Task: estimate the DFT (PBE) result for Ca2Mn6P5 in I4/mmm.
Answer: largest spin moment on one atom 1.910 μB

Q: What does HSE06@PBE give for ordered In0.25Ga0.25Al0.5N in P-42m?
A: The calculated band gap is 3.1 eV.

Q: What does DFT (PBEsol) give for fcc Pt?
A: The density of states within about 0.2 eV of the Fermi level is 1.798 states/eV per atom, the mean Fermi velocity is 4.246 10⁵ m/s, the shear modulus (Hill average) is 65.53 GPa, the Young's modulus (Hill average) is 182.6 GPa and the elastic constant C44 is 78.75 GPa.
In experiments on it, the shear modulus is 63.7 GPa (fcc), the Young's modulus is 172 GPa (293 K) and the C44 is 76.5 GPa (fcc).

Task: estimate the revTPSS result for HfGeO4 in P-4m2 (on the lattice of HfVO4).
Answer: electron effective mass 0.23 electron masses

Q: What does DFT (PBE) give for dwornikite (H2NiSO5) (remark: doubtful)?
A: The electron effective mass is 4.28 electron masses.

Task: estimate the GFN1-xTB (tight binding) result for ordered Ga1.5Al0.5O3 in Cm (+1.6% biaxial strain in the (001) plane, other dimensions held).
Answer: energy relative to the unstrained cell 4.953 meV/atom and mean in-plane stress, positive in tension 4.313 GPa

Q: What does DFT (PBE) give for Ta in Im-3m?
A: The volume is 18 Å³ per atom.
When it is measured, the volume is 18.01 Å³/atom (diffraction).

Task: estimate the MACE-MPA-0 (machine-learned potential) result for NbSn3S6Se2 in Cm.
Answer: lowest optical phonon at the zone centre (negative if imaginary) 43.43 cm⁻¹